Simulation summary

formula	space group	case	lab value	functional	atomic volume [Å3/atom]
tetragonal LaAgSi	#109	-	-	HSE06	24
CaZn3	Pm-3m	-	-	MS1	20
orthorhombic NbCr₃	#71	-	-	TM	13
orthorhombic ZrPdGeSi	#31	-	-	HSE12	16
monoclinic Be₂ZnSe₃	#9	ε_biax = +1.2% in the (001) plane	-	PET-OMat-S (machine-learned potential)	20
tetragonal KAg₂PTe₄	#121	-	-	r²SCAN+D4	32
CsKBiF6	P3m1	-	-	r2SCAN	18
cubic HgNi	#221	ε_biax = -0.75% in the (001) plane	unstrained HgNi (P4/mmm): volume = 13.99 Å³/atom (diffraction)	HISS	15
orthorhombic In₂Ga₄AlSb₇	#44	-	-	PET-OMAD-S+D3(BJ) (machine-learned potential)	29
monoclinic RbKAuAs	#11	ε_biax = -0.75% in the (010) plane	-	PBEsol	30
tetragonal Ta₂WMo	#99	-	-	PBEsol	16
LaAuIn2Si	Imm2	-	-	PBEsol	23
trigonal Sr₂CaSe₃	#164	-	-	PBEsol	28
tetragonal dicobalt boride	#140	-	volume = 8.85 Å³/atom (diffraction)	PBEsol	8
L12 TiAl3	Pm-3m	-	-	HSE03	16
Ga3PAsSb	Cm	-	-	PBEsol	24